DFT results

At the HSE06 level, ordered La2Ni3AuSi0.5Ge3.5 [I-42m] shows a calculated energy band gap of 0.00 eV.

According to HSE06, ordered Cd0.2Hg0.6Mg0.2Se [R3m] (pressurized to 1.5 GPa) has a calculated energy band gap of 0.52 eV.

According to LDA, C4H12Si [Pnma] (at 2 GPa) has a calculated energy band gap of 5.86 eV.

At the HSE06 level, ε-Ti2N [P42/mnm] (-1.2% biaxial strain in the (100) plane) shows a calculated energy band gap of 0.00 eV.

At the WC level, CsAgBr2F [I4/mmm] shows a calculated energy band gap of 0.00 eV.

According to HSE06, the sodium scandium chloride Na3ScCl6 [R-3] (in the Na3LuCl6 lattice) has a calculated energy band gap of 5.81 eV.

At the PBE0-1/3 level, C6H14N4O4S2 [P-1] (pressurized to 1 GPa) shows a calculated energy band gap of 5.08 eV.

At the r²SCAN level, ordered In0.75Al0.25P0.5Sb0.5 [P3m1] shows a calculated energy band gap of 0.00 eV.

According to r²SCAN, the barium calcium ruthenium selenide Ba2CaRuSe6 [I4/m] ((001) in-plane biaxial strain of -1.2%) (remark: doubtful: the gap is so narrow that the bands may be crossed or inverted) has a calculated energy band gap of 0.06 eV.

According to vdW-DF3-opt1, the scandium tin nitride Sc2Sn3N4 [P-3m1] has a calculated energy band gap of 0.00 eV.

According to WC, molybdenum diphosphide [C2/m] has a calculated energy band gap of 0.00 eV. Experimentally, MoP2 (orthorhombic Cmc21) has a band gap of 0 eV (metallic, no gap).

At the HSE06+D3 level, C4H6N4O3S2 [P-1] (pressurized to 2 GPa) shows a calculated energy band gap of 4.37 eV.